Formula	Symmetry	System	Theory	Remark	Calculated energy gap [eV]	experiment
Ca5Au4Mg	P4/mmm	-	PBEsol	-	0.0	-
MnCo3Pt2Ni2	#115	-	HSE06	-	0.0	-
Sn3Ge2Si7	#156	-	revTPSS	-	0.2	-
ErCu2As2	#164	-	r²SCAN	-	0.0	-
Lu2ZnSi2	Immm	-	HSE06	-	0.0	-
Fr2TiH6	#164	-	RS-DDH	-	3.8	-
B6As5Sb	#6	-	LDA	-	0.8	-
La2NiCu	#123	-	r²SCAN	-	0.0	-
Cu4SnGeTe6	#8	+1% strain applied along the [010] axis	r²SCAN	-	0.0	-
Cs2MnCl5Br	I4mm	spins 120° spiral	HSE12s	-	1.8	-
Ga2ScAlO6	#12	at the lattice parameters of Lu2ScAlO6	WC	-	0.7	-
infinite-layer SrCuO2	#123	at a pressure of 4 GPa	PBEsol	-	0.0	SrCuO2 (phase not stated) at ambient pressure: optical gap = 1.8 eV (charge-transfer gap)
CaMg5As4	#164	ε_biax = +1% in the (0001) plane	HSEsol	-	1.5	-
Ca2VCrF10	#2	at a pressure of 6 GPa	PBEsol+DMFT	-	2.1	-
cubic nickel(II) oxide	-	ε_biax = +1.6% in the (001) plane	r²SCAN	not the ground state	0.7	unstrained NiO (rocksalt (cubic), Fm-3m): band gap = 4.3 eV
IBr3	P-1	at 1 GPa	rev-vdW-DF2	-	0.7	-
HgS (mercuric sulfide)	#160	-	TASK	-	0.4	HgS (α (cinnabar, hexagonal), P3121): band gap = 2.0 eV
Cu2CdGeSe2Te2	#1	P1 ordering, 67% unlike pairs	HSE06	-	0.7	-
Zr2Fe2Cu	#15	-	r2SCAN+rVV10	-	0.0	-
RuCoCuAl	#99	-	HSE06	-	0.0	-
C7H7NO2S4	#14	at a pressure of 2 GPa	DD-RSH-CAM	-	3.1	-
SmS2	P21/c	-	rVV10	-	0.0	-
BeZnSe2	Cm	+0.8% uniaxial strain along [010]	HSE06	-	3.5	-
LiO2Br	#138	ε_biax = +1.2% in the (001) plane	HSE06+D3	-	3.2	-
Cu2CdSiS4	#121	-	HSE06	-	2.3	Cu2CdSiS4 (orthorhombic, Pmn21): band gap = 2.45 eV
ZnAl2SnN4	#6	Pm ordering, 62% unlike pairs	evGW@r2SCAN	-	2.2	-
Ta2MoO8	#35	at a pressure of 10 GPa	HSE06@PBE	-	3.1	-
SnSeTe	#1	-	HSE06+D3(BJ)	-	0.6	-
CsAg2AuS2	#15	-	MS-B86bl	-	2.1	-
Rb2Pt3S4	Fmmm	-1% biaxial strain in the (001) plane	r²SCAN	-	1.6	-
zinc-blende tantalum monocarbide	-	-	HSE06	-	0.0	-
PbH3BrClF	#62	-	HSE06+D3(BJ)	-	4.0	-